Computed values

Formula & Space group & System & measured & Method & Remark & Result \\
\hline
VMo$_3$S$_7$Se & P3m1 & in the VSn$_3$S$_7$Se lattice & - & rVV10 & - & mean NN distance 2.526 Å; mean bond length between the Mo site and its 6 nearest neighbours 2.550 Å \\
Pd5In & Cmmm & +3.6% shear strain between [010] and [100] & - & HSE06 & doubtful: the run may have ended in a false, metastable or unconverged electronic or spin state & electronic density of states near the Fermi level (within about 0.2 eV) 0.495 states/eV per atom \\
In$_2$AlSb$_3$ & I4/mmm & uniaxially strained by -3% along [110] & - & MACE-MPA-0 (machine-learned potential) & - & total energy per atom referenced to zero strain 8.656 meV atom⁻¹; stress along the uniaxial loading direction (positive for tension) -3.583 GPa \\
Li2SnI4 & P1 & P1 order with 62% unlike pairs & - & HSE12 & - & calculated VBM–CBM gap 2.74 eV \\
ordered VSe$_{1.75}$S$_{0.25}$ & P3m1 & antiferromagnetic order between adjacent (0001) planes & - & HSE06+D3(BJ) & doubtful: it includes the strain energy of another functional's geometry & relative energy vs. FM start 19.95 meV per V atom \\
tantalum disulfide & R-3m & - & TaS2 (Fmm2): volume 35.06 Å³/atom (diffraction) & optB88-vdW & - & volume 19.6 Å^3/atom \\
Mg4S2SeTe & P4/mmm & - & - & HSE06 & - & calculated direct gap E$_g$,dir 2.512 eV; median optical excitation energy 6.516 eV \\
Ge$_2$O$_3$ & Pnma & - & - & r2SCAN+rVV10 & - & ρ 5.221 g/cm³; mean NN distance 1.905 Å; lattice constant a 7.242 Å; b 2.921 Å; cell parameter along the c axis 11.62 Å; mean bond length between the O site and its 3 nearest neighbours 1.950 Å \\